Computed values

In the lab, unstrained CdF2 (Fm-3m) shows a smallest direct gap of 8.7 eV. At the GW (G0W0 from PBE) level, cubic CdF<sub>2</sub> (uniaxial strain ∥ [110]: -3%) shows a theoretical minimum direct band gap of 6.101 eV.
At the GLLB-SC level, O<sub>6</sub>Pb<sub>2</sub>SnTi (R3m) shows a theoretical minimum direct band gap of 4.222 eV.